{"formula": "HgO", "sg": "P3221", "case": "-1.5% biaxial strain in the (10-10) plane", "expt.": "unstrained HgO (Imm2): volume 16.13 Å³/atom (diffraction)", "xc": "r2SCAN+D3(BJ)", "cell volume per atom [A^3/atom]": 16}